Simulation summary

[TPSSh] CuH4WNTe4 (I-4): calculated band gap = 1.2 eV
[PET-OMat-S+D3(BJ) (machine-learned potential)] BiInCl6 (R-3): energy of formation = -1.3 eV per atom
[HSE06 hybrid DFT] InSiO3 (No. 162), -3% uniaxial strain parallel to [1-100]: calculated smallest direct gap = 3.663 eV, hole mass (harmonic mean over directions) = 0.955 m_e, energy relative to the unstrained cell = 8.124 meV/atom, uniaxial stress, positive in tension = -6.310 GPa
[DFT (PBEsol)] GeSi8C (No. 160), -3% uniaxial strain parallel to [11-20]: calculated band gap = 0.0 eV
[r2SCAN meta-GGA] PtRb4As2 (No. 166): calculated band gap = 0.0 eV
[MACE-MPA-0 (machine-learned potential)] rock-salt hafnium mononitride, +1.2% uniaxial strain parallel to [111]: energy relative to the unstrained cell = 1.426 meV/atom, uniaxial stress, positive in tension = 3.211 GPa
[MACE-MPA-0 (machine-learned potential)] Sn3NiPd12 (No. 123): shear modulus (Hill average) = 52.73 GPa, Young's modulus (Hill average) = 141.2 GPa, elastic constant C11 = 196.4 GPa, elastic constant C12 = 117.3 GPa, elastic constant C13 = 125.4 GPa, elastic constant C33 = 185.9 GPa
[optPBE-vdW] NbHf3N4 (No. 47): density of states within about 0.4 eV of the Fermi level = 0.329 states/eV per atom
[DFT-LDA] rhombohedral S (R-3), at 1.5 GPa (remark: without LO-TO splitting): top optical phonon = 438 cm⁻¹ [measured: S (R-3) at ambient pressure: highest zone-centre phonon = 471 cm⁻¹ (183 K, Raman)]
[DD-r2SCANH] dimorphite (As4S3) (Pnma), +1% biaxial strain in the (001) plane, other dimensions held: calculated smallest direct gap = 3.642 eV
[vdW-DF-C09] Sn3Si2 (No. 166), (0001) biaxial strain, ε = -1%: density of states within about 0.2 eV of the Fermi level = 0.066 states/eV per atom, energy relative to the unstrained cell = 2.180 meV/atom, mean in-plane stress, positive in tension = -1.182 GPa
[DFT (PBEsol)] H8P2ClF (No. 216): energy of formation = -0.3 eV per atom
[DFT (PBEsol)] Pt4Pd (No. 12): calculated band gap = 0.0 eV
[r2SCAN meta-GGA] MgLiP (P4/nmm): energy of formation = -0.8 eV per atom
[r2SCAN meta-GGA] chalcopyrite copper gallium disulfide, +1.5% [100] uniaxial strain, lateral dimensions fixed: mean electron mass = 0.17 electron masses [measured: unstrained CuGaS2 (I-42d): electron mass = 0.13 m_e (phase-shift-difference)]
[GW (G0W0 from r2SCAN)] C6H9N3S2 (P21): calculated band gap = 3.9 eV